First-principles data

MACE-MPA-0 (machine-learned potential) predicts that cubic Fe2Ni (Fm-3m) has a softest optical mode frequency at q = 0 (negative if unstable) of 209.1 cm-1.
DFT (LDA) predicts that orthorhombic ordered Sn2.5Ge0.5C2 (Imm2) has a DOS within ~0.2 eV of EF of 0.070 states/eV per atom.
DFT-PBE predicts that a sheet of HfMoSe4 (on the lattice of VMoSe4) has an electron work function of 5.5 eV.
DFT (LDA) gives rhombohedral MgScGaO4 (R3m) (+3% uniaxial strain along [0001]) a volume per atom of 11 Å³/atom.
DFT-HSE06 gives orthorhombic V3CrO8 (Cmmm) (+1.5% biaxial strain in the (001) plane, other dimensions held) a calculated energy gap of 0.0 eV.
DFT-PBEsol gives tetragonal ZnMnO3 (I4/mcm) (remark: without LO-TO splitting) a top zone-centre optical mode of 919 cm-1.
DFT-PBE gives trigonal ordered Ga0.5Al0.5N (P3m1) a volume per atom of 11 Å³/atom.
optB88-vdW predicts that GeSi2O6 (C222) (-1% uniaxial strain along [100]) has a calculated direct band gap of 4.514 eV.
DFT-PBEsol predicts that tetragonal lutetium orthotantalate (I41/amd) has a hole effective mass (harmonic mean over directions) of 1.892 m_0, a Voigt–Reuss–Hill shear modulus of 28.18 GPa, a Hill-averaged Young's modulus of 79.54 GPa, an elastic stiffness constant C11 of 257.1 GPa and an elastic stiffness constant C12 of 96.44 GPa.
DFT-PBE gives ZnCdHfGeO6 (R3) (+1.5% biaxial strain in the (0001) plane) a calculated direct band gap of 2.214 eV.
DFT-PBEsol gives monoclinic ZrPtGe2Si2 (C2) a volume per atom of 16 Å³/atom.
DFT-r2SCAN predicts that orthorhombic Ta2MoCN2 (Amm2) (+1.2% shear strain between [001] and [100]) has an average nearest-neighbor distance ⟨dNN⟩ of 2.060 angstrom, a minimum first-shell distance around Ta of 2.158 angstrom and a longest Ta bond length in the first coordination shell of 2.184 angstrom.
DFT-PBEsol predicts that rhombohedral ordered MgTi0.5Hf0.5O3 (R3) has a volume per atom of 11 Å³/atom.
DFT (LDA) predicts that trigonal ScGe2SbSe5 (P3m1) has a hole effective mass (harmonic mean over directions) of 0.945 m_0.
DFT-r2SCAN predicts that hexagonal Y3TiO6 (P-62m) (+0.75% biaxial strain in the (0001) plane) has a calculated energy gap of 0.0 eV.
RPBE predicts that trigonal BaSr2O3 (P-3m1) (-3% uniaxial strain along [0001]) has a total energy per atom referenced to zero strain of 6.509 meV atom⁻¹ and an axial stress under uniaxial loading (tensile positive) of -3.472 GPa.
DFT (LDA) predicts that cuprite (red copper oxide) (-1.2% biaxial strain in the (001) plane) has a calculated direct band gap of 0.571 eV. Experimentally, unstrained Cu2O (Pn-3m) has a band gap of 2.1 eV (298 K).
DFT-PBE predicts that Pt6InBi (P4/mmm) (+1.5% uniaxial strain along [001]) has a DOS within ~0.2 eV of EF of 0.427 states/eV per atom, a total energy per atom referenced to zero strain of 1.083 meV atom⁻¹ and an axial stress under uniaxial loading (tensile positive) of 1.507 GPa.
DFT-PBEsol gives rhombohedral PbSnSe2 (R-3m) (at 8 GPa) an a-axis length of 4.099 angstrom, a c of 20.12 angstrom, a volumetric mass density of 8.234 g/cm^3, an average nearest-neighbor distance ⟨dNN⟩ of 2.882 angstrom, a minimum first-shell distance around Pb of 2.937 angstrom and a longest Pb bond length in the first coordination shell of 2.937 angstrom.
DFT-r2SCAN predicts that orthorhombic perovskite cadmium metastannate (+2.25% uniaxial strain along [010]) has a longest Cd bond length in the first coordination shell of 2.876 angstrom and a mean transverse strain ε_trans of -0.588 %.
PW91 predicts that CaNb2O6 (P42/mnm) (-1.2% biaxial strain in the (001) plane) has a hole effective mass (harmonic mean over directions) of 2.326 m_0.
DFT (LDA) gives Ba2PbBi2 (Cmc21) a volume per atom of 38 Å³/atom.
DFT-r2SCAN predicts that tetragonal ordered PbTi0.5Hf0.5O3 (P4/mmm) has an a-axis length of 4.049 angstrom, a c of 8.017 angstrom, a volumetric mass density of 9.310 g/cm^3 and an average nearest-neighbor distance ⟨dNN⟩ of 2.145 angstrom.
PBE0@PBE predicts that Y2CdS4 thiospinel (at 1.5 GPa) has a calculated energy gap of 2.8 eV.
PET-MAD-S 1.6 (machine-learned potential) gives orthorhombic RbLaZr2O6 (Amm2) (+1.6% biaxial strain in the (001) plane) a volume per atom of 15 Å³/atom.
DFT-PBE gives rhombohedral yttrium monoaluminate (R-3c) (-2% biaxial strain in the (0001) plane) an a-axis length of 5.193 angstrom, a c of 12.87 angstrom, a volumetric mass density of 5.433 g/cm^3, an average nearest-neighbor distance ⟨dNN⟩ of 1.949 angstrom, a minimum first-shell distance around Y of 2.221 angstrom and a longest Y bond length in the first coordination shell of 2.221 angstrom. In experiments on unstrained YAlO3 (orthorhombic perovskite, Pnma), the density is 5.35 g/cm³.
optB88-vdW gives monoclinic ordered Zr0.5Hf0.5GeSi (C2) a DOS within ~0.2 eV of EF of 0.336 states/eV per atom.
DFT-r2SCAN predicts that orthorhombic silicon(IV) oxide (Pccn) (+2% biaxial strain in the (100) plane) has a volume per atom of 14 Å³/atom. As measured, unstrained SiO2 (P3121) has a volume of 12.58 Å³/atom (diffraction).
DFT-PBE predicts that cubic ordered Hf0.5Zr0.5W2 (F-43m) has a volume per atom of 19 Å³/atom.
DFT-PBE gives monoclinic ScGa2BP4 (Pm) a calculated direct band gap of 0.907 eV.
DFT-PBEsol gives monoclinic scandium orthoaluminate (C2/m) an electron effective mass of 1.31 m_0.
DFT-PBE gives tetragonal Ba2ZrPbO6 (P4/mmm) (-3% biaxial strain in the (001) plane) a direction-averaged in-plane stress σip (positive for tension) of -9.623 GPa.